First-principles data

## Hf2SnTe3H6 (space group Cm)
r²SCAN results
DOS near EF (about ±0.4 eV): 0.335 states/eV per atom

## Ca2N2S (space group C2/c, #15)
PBEsol+D3(BJ) results
DOS near EF (about ±0.4 eV): 0.507 states/eV per atom

## W2Mo2Si7Ge (space group I4mm), at 1.5 GPa
HISS+SOC results
DOS near EF (about ±0.4 eV): 0.056 states/eV per atom

## Ir2Ni (space group P-3m1, #164)
vdW-DF2 results
DOS near EF (about ±0.4 eV): 1.557 states/eV per atom
highest spin moment of any atom: 0.000 μB

## Mg3GeO (space group Imma, #74)
r²SCAN results
DOS near EF (about ±0.4 eV): 0.041 states/eV per atom
largest normal-mode wavenumber at the simulation cell's Brillouin-zone center: 470.1 1/cm

## Hf2SnPtSe8 (space group P2/m), -2.4% uniaxial strain along [100]
r2SCAN+rVV10 results
DOS near EF (about ±0.4 eV): 0.196 states/eV per atom
strain energy: 3.350 meV per atom
σ_uniaxial (tensile > 0): -1.900 GPa

## epsilon-dititanium nitride (space group P42/mnm, #136)
GGA-PBEsol results
DOS near EF (about ±0.4 eV): 0.504 states/eV per atom

## SrTiPt2 (space group Cmmm, #65)
rev-vdW-DF2 results
DOS near EF (about ±0.4 eV): 0.661 states/eV per atom

## FeIn3 (space group P42/mnm), on the lattice of RuIn3
HSE results
DOS near EF (about ±0.4 eV): 0.324 states/eV per atom
spin polarization near EF: 15.35 %
highest spin moment of any atom: 2.949 μB

## Sr2Ca2Ru4Si3Ge (space group I4mm)
vdW-DF3-opt2 results
DOS near EF (about ±0.4 eV): 0.456 states/eV per atom
formation energy referenced to the P4mm phases of SrCaRu2Ge2 and SrCaRu2Si2: -3.253 meV per atom

## orthorhombic copper germanium selenide
GGA-PBEsol results
DOS near EF (about ±0.4 eV): 0.200 states/eV per atom

## Au2Cu (space group P-1, #2)
HSE results
DOS near EF (about ±0.4 eV): 0.226 states/eV per atom

## Al3GaN2AsP (space group Cm, #8)
r²SCAN results
DOS near EF (about ±0.4 eV): 0.129 states/eV per atom
largest normal-mode wavenumber at the simulation cell's Brillouin-zone center: 540.8 1/cm
formation energy referenced to the Cmm2 phases of Al3GaN2As2 and Al3GaN2P2: 4.155 meV per atom

## AuCu4In3 (space group Pmm2, #25)
HISS+SOC results
DOS near EF (about ±0.4 eV): 0.300 states/eV per atom

## Mg3Hf3NiPd5 (space group Cmm2, #35)
vdW-DF3-opt2 results
DOS near EF (about ±0.4 eV): 0.594 states/eV per atom

## Pt10SiGe (space group P-1, #2)
HSE12 results
DOS near EF (about ±0.4 eV): 0.517 states/eV per atom

## MgIrNiGa (space group I-4m2, #119)
HSE results
DOS near EF (about ±0.4 eV): 0.248 states/eV per atom

## TaIr2Cu (space group Immm, #71)
optB88-vdW results
DOS near EF (about ±0.4 eV): 0.539 states/eV per atom

## W3VSi2C6 (space group P3m1), at 10 GPa
GGA-PBEsol results
DOS near EF (about ±0.4 eV): 0.473 states/eV per atom

## Pt3Ge (space group I4/mcm, #140)
WC results
DOS near EF (about ±0.4 eV): 0.395 states/eV per atom

## Lu3RhNi2 (space group P4/mmm, #123)
GGA-PBEsol results
DOS near EF (about ±0.4 eV): 0.582 states/eV per atom

## MgLaScIn (space group Imm2, #44)
r²SCAN results
DOS near EF (about ±0.4 eV): 0.714 states/eV per atom

## TaNb5N6 (space group P-6m2, #187)
HLE17 results
DOS near EF (about ±0.4 eV): 0.226 states/eV per atom

## CaCdSi (space group Cmcm, #63)
HSE results
DOS near EF (about ±0.4 eV): 0.121 states/eV per atom

## HfVS2Se2 (space group P2/m)
HSE06+D3(BJ) results
DOS near EF (about ±0.4 eV): 0.124 states/eV per atom
spin polarization near EF: 63.04 %
highest spin moment of any atom: 1.148 μB

## MnGa4 (space group Im-3m, #229), at a pressure of 2 GPa
rMS-RPBEl results
DOS near EF (about ±0.4 eV): 0.264 states/eV per atom
highest spin moment of any atom: 1.475 μB
expt.: MnGa4 (cubic PtHg4 type, Im-3m) at ambient pressure: ordered moment 0.8 μB (for Mn, 1.5 K, neutron powder diffraction)

## rock salt lanthanum monoselenide (space group Fm-3m, #225)
WC results
DOS near EF (about ±0.4 eV): 0.549 states/eV per atom

## VTaNbC3 (space group P-3m1, #164)
HSE results
DOS near EF (about ±0.4 eV): 0.314 states/eV per atom
G_VRH: 234.3 GPa
Young's modulus (Voigt–Reuss–Hill average): 570.1 GPa
elastic stiffness constant C11: 631.5 GPa
elastic stiffness constant C12: 180.0 GPa
elastic stiffness constant C13: 197.7 GPa

## HfZrNb2V4Ge4 (space group I4mm, #107)
GGA-PBEsol results
DOS near EF (about ±0.4 eV): 0.500 states/eV per atom

## K2N2F (space group C2/m, #12)
r²SCAN results
DOS near EF (about ±0.4 eV): 0.377 states/eV per atom

## dimanganese boride (Mn2B) (space group I4/mcm, #140)
HSE03 results
DOS near EF (about ±0.4 eV): 0.618 states/eV per atom

## Pd2Ni4AgAuSn4 (space group Immm)
AM05 results
DOS near EF (about ±0.4 eV): 0.552 states/eV per atom